Computed values

Crystal	Symmetry	System	Theory	Remark	Result	lab value
monoclinic Cd2As2O7	C2/m	at the lattice parameters of Mg2As2O7	r2SCAN meta-GGA	-	conduction-band effective mass 0.34 m_0	-
marcasite-type RuAs2	Pnnm	ε_biax = +3% in the (001) plane	SevenNet-l3i5+D3(BJ) (machine-learned potential)	without LO-TO splitting	highest Γ-point phonon frequency 274 cm^-1	-
monoclinic hafnium tungsten nitride (HfWN2)	Cm	-	rev-vdW-DF2	-	electronic density of states near the Fermi level (within about 0.4 eV) 0.360 states/eV per atom; ΔE relative to the C2/m configuration 2.882 meV/atom	-
HfSn3O8	Cmmm	at 3 GPa	SCAN	-	harmonic mean of the directional hole effective masses 0.979 m_0	-
trigonal Ni-Ag-Cu-Al compound Ni3Ag2Cu3Al4	P3m1	at the lattice parameters of Ni3Ag2Cu3In4	DFT (PBEsol)	-	electronic density of states near the Fermi level (within about 0.4 eV) 0.455 states/eV per atom	-
D019 V3Sn	-	under 4 GPa	DFT-LDA	-	mean atomic volume 14 Å³ per atom	V3Sn (P63/mmc) at ambient pressure: volume 15.99 Å³/atom (diffraction)
tetragonal vanadium oxide (VO2)	I4/mmm	without spin polarization	DFT (PBEsol)	-	a-axis lattice constant 9.782 Å; lattice constant c 5.797 Å; ρ 1.986 g cm⁻³; mean NN distance 1.756 Å	VO2 (P21/c): density 4.65 g/cm³
tetragonal PbSnSeTe	P4/mmm	+3.6% biaxial (001) strain at constant perpendicular cell length	WC	-	calculated energy gap 0.0 eV	-
tetragonal lithium iron fluoride (LiFeF4)	I4_1/amd	under 7.5 GPa	r2SCANh	not the ground state	maximum local spin moment 4.349 μB	-
monoclinic ordered Sc0.8Al0.2N	C2/m	+3% biaxial (010) strain at constant perpendicular cell length	DFT (PBE)	-	calculated smallest direct gap 1.166 eV	-
Na2MnRhF7	Imma	-	r2SCAN meta-GGA	-	net magnetization 0.0 Bohr magnetons per atom	-
tetragonal Ca2FeO2Cl2	I4/mmm	-	r2SCAN meta-GGA	-	net magnetization 0.5 Bohr magnetons per atom	-
ordered Sn0.5Ge0.5Se	-	ultrathin sheet, ε_biax = +1% in plane	PBEsol+SOC	-	calculated energy gap 0.9 eV	-
cubic magnesium copper oxide (Mg3CuO4)	Pm-3m	-	MACE-MPA-0 (machine-learned potential)	-	mean atomic volume 10 Å³ per atom	-
cubic BeY3PS4	P-43m	ε_biax = -4.5% in the (001) plane	PBE0@PBE	-	calculated energy gap 2.8 eV	-
CsNbSe3	Pm-3m	-	DFT-LDA	-	E_f -0.9 eV atom⁻¹	-
orthorhombic ordered NbAs0.5P0.5	Imm2	ε_biax = -0.8% in the (001) plane	vdW-DF-C09	-	mean atomic volume 16 Å³ per atom	-
CsW3O9	P6/mmm	-1% uniaxial strain along [0001]	DFT (PBEsol)	-	electronic density of states near the Fermi level (within about 0.4 eV) 0.122 states/eV per atom; strain energy per atom 2.726 meV/atom; uniaxial stress σ (positive in tension) -5.928 GPa	-
In3AlGa2P3As3	P31m	P31m order with 33% unlike pairs	MACE-MPA-0+D3(BJ) (machine-learned potential)	-	E_f -0.2 eV atom⁻¹	-
In2Ga2SSe3	P3m1	-	optB88-vdW	-	calculated energy gap 0.4 eV	-
WTi3Te8	P-6m2	-	HSE06 hybrid DFT	-	calculated energy gap 0.2 eV	-
tetragonal Sr-Be-Ti-Pb compound SrBeTiPb2	P4/nmm	ε_biax = -0.75% in the (001) plane	PET-OMat-S (machine-learned potential)	-	strain energy per atom 0.821 meV/atom; average in-plane stress (σ_xx + σ_yy)/2 (tensile > 0) -0.705 GPa	-
cubic ScGe2TaO6	Fm-3m	under 1.5 GPa	r2SCAN meta-GGA	-	a-axis lattice constant 7.994 Å; ρ 6.074 g cm⁻³; mean NN distance 2.141 Å; shortest center-to-vertex distance in the O coordination polyhedron 1.960 Å; longest O–neighbour distance in the first coordination sphere 2.038 Å; volumetric change -0.830 %	-
monoclinic ordered SnS1.5Se0.5	Pm	-	PBE+D3(BJ)	-	mean atomic volume 23 Å³ per atom	-